1. B31 NiSi, under uniaxial strain of +1.2% in the [001] direction: r²SCAN (remark: without LO-TO splitting) ω_max(Γ) 415 cm^-1; vs observed: NiSi (Pnma): highest zone-centre phonon = 398 cm⁻¹ (film, Raman scattering at room temperature)
2. ordered Si0.5Ge0.5C [P-6m2]: vdW-DF-C09 (remark: without LO-TO splitting) ω_max(Γ) 928 cm^-1
3. copper manganese nitride (Cu2MnN2) [P-3m1]: SevenNet-l3i5 (machine-learned potential) (remark: doubtful: it relaxed to a cell whose proportions differ from the given one's by over 8%; without LO-TO splitting) ω_max(Γ) 506 cm^-1
4. gallium aluminum selenide (GaAlSe3) [C2/m]: PET-MAD-S 1.6 (machine-learned potential) (remark: without LO-TO splitting) ω_max(Γ) 331 cm^-1
5. Hg2Zn2S2TeSe [Pm]: Stillinger-Weber (force field) (remark: without LO-TO splitting) ω_max(Γ) 404 cm^-1
6. ordered In0.5Ga0.5N [P3m1], biaxially strained by +1% in the (10-10) plane: GGA-PBE (remark: without LO-TO splitting) ω_max(Γ) 606 cm^-1
7. iron tantalum selenide (FeTaSe4), sheet, +1.2% uniaxial strain along the shortest lattice vector: PET-MAD-S 1.6 (machine-learned potential) (remark: without LO-TO splitting) ω_max(Γ) 311 cm^-1
8. RhCoAl2 intermetallic [P4/mmm]: GGA-PBE (remark: without LO-TO splitting) ω_max(Γ) 365 cm^-1
9. CsSbP2 [Fd-3m]: SevenNet-l3i5 (machine-learned potential) (remark: without LO-TO splitting) ω_max(Γ) 341 cm^-1
10. gallium telluride (GaTe), sheet: CHGNet 0.3.0+D3(BJ) (machine-learned potential) (remark: without LO-TO splitting) ω_max(Γ) 193 cm^-1
11. Zn3S2Se [P3m1]: GGA-PBEsol (remark: without LO-TO splitting) ω_max(Γ) 332 cm^-1
12. HfSSe [C2/m], sheared by +1.5% between the [010] and [001] axes: optB88-vdW (remark: without LO-TO splitting) ω_max(Γ) 307 cm^-1
13. rubidium scandium titanium oxide (RbScTi2O6) [I-42m]: MACE-MPA-0 (machine-learned potential) (remark: without LO-TO splitting) ω_max(Γ) 749 cm^-1
14. BiSrSbO6 [P312]: GGA-PBE (remark: without LO-TO splitting) ω_max(Γ) 599 cm^-1
15. α-As, under uniaxial strain of +1.2% in the [1-100] direction: PBE+D4 (remark: without LO-TO splitting) ω_max(Γ) 235 cm^-1; vs observed: unstrained As (R-3m): highest zone-centre phonon = 257 cm⁻¹ (A1g mode, crystalline As, Raman spectroscopy)
16. TaNb5N6 [P-6m2]: MACE-MPA-0 (machine-learned potential) (remark: without LO-TO splitting) ω_max(Γ) 621 cm^-1
17. Sr2BN2Cl [R-3m]: GGA-PBE (remark: without LO-TO splitting) ω_max(Γ) 1742 cm^-1
18. HgCdSSe [P3m1], under uniaxial strain of +1.6% in the [0001] direction: MACE-MPA-0 (machine-learned potential) (remark: without LO-TO splitting) ω_max(Γ) 232 cm^-1
19. hawleyite (CdS): DFT-LDA (remark: without LO-TO splitting) ω_max(Γ) 256 cm^-1; vs observed: CdS (F-43m): highest zone-centre phonon = 246 cm⁻¹ (film, 4.1 nm, 100 K, in situ resonant Raman)
20. Hf4C3N [Cmmm]: PET-OMAD-S (machine-learned potential) (remark: without LO-TO splitting) ω_max(Γ) 683 cm^-1
21. Ag2Sr2SiGe [Pmm2]: PET-OMat-S (machine-learned potential) (remark: doubtful: it relaxed to a cell whose proportions differ from the given one's by over 8%; without LO-TO splitting) ω_max(Γ) 252 cm^-1
22. wurtzite InN [P63mc], biaxially strained by +0.5% in the (0001) plane: GGA-PBEsol (remark: without LO-TO splitting) ω_max(Γ) 557 cm^-1; vs observed: InN (F-43m): highest zone-centre phonon = 457 cm⁻¹ (film, Raman scattering)
23. Al3P2As [P3m1]: SevenNet-l3i5 (machine-learned potential) (remark: without LO-TO splitting) ω_max(Γ) 414 cm^-1
24. B2NP [R3m], biaxially strained by +0.8% in the (11-20) plane: PET-MAD-S 1.6 (machine-learned potential) (remark: without LO-TO splitting) ω_max(Γ) 994 cm^-1
25. CoCuMo2 intermetallic [P4/mmm]: GGA-PBEsol (remark: without LO-TO splitting) ω_max(Γ) 248 cm^-1
26. ZrTi2Nb2N5 [R3m]: PET-OMat-S (machine-learned potential) (remark: without LO-TO splitting) ω_max(Γ) 548 cm^-1
27. scandium aluminum phosphide (ScAlP2) [P4/mmm]: GGA-PBEsol (remark: without LO-TO splitting) ω_max(Γ) 348 cm^-1
28. calcium ruthenium titanium oxide (CaRu2TiO6) [R32]: MACE-MPA-0 (machine-learned potential) (remark: without LO-TO splitting) ω_max(Γ) 596 cm^-1
29. Rb2PtI6 [Fm-3m], +1.5% biaxial strain in the (001) plane: GGA-PBEsol (remark: without LO-TO splitting) ω_max(Γ) 184 cm^-1
30. cubic SrF2: PET-OMat-S (machine-learned potential) (remark: without LO-TO splitting) ω_max(Γ) 271 cm^-1; vs observed: highest zone-centre phonon = 383 cm⁻¹ (fluorite, 300 K)
31. tungsten germanide (WGe) [P-6m2]: PET-OMat-S (machine-learned potential) (remark: without LO-TO splitting) ω_max(Γ) 278 cm^-1
32. tungsten molybdenum silicide (W2MoSi6) [C222], (100) biaxial strain, ε_∥ = +2.4%, ε_⊥ = 0: MACE-MPA-0 (machine-learned potential) (remark: without LO-TO splitting) ω_max(Γ) 367 cm^-1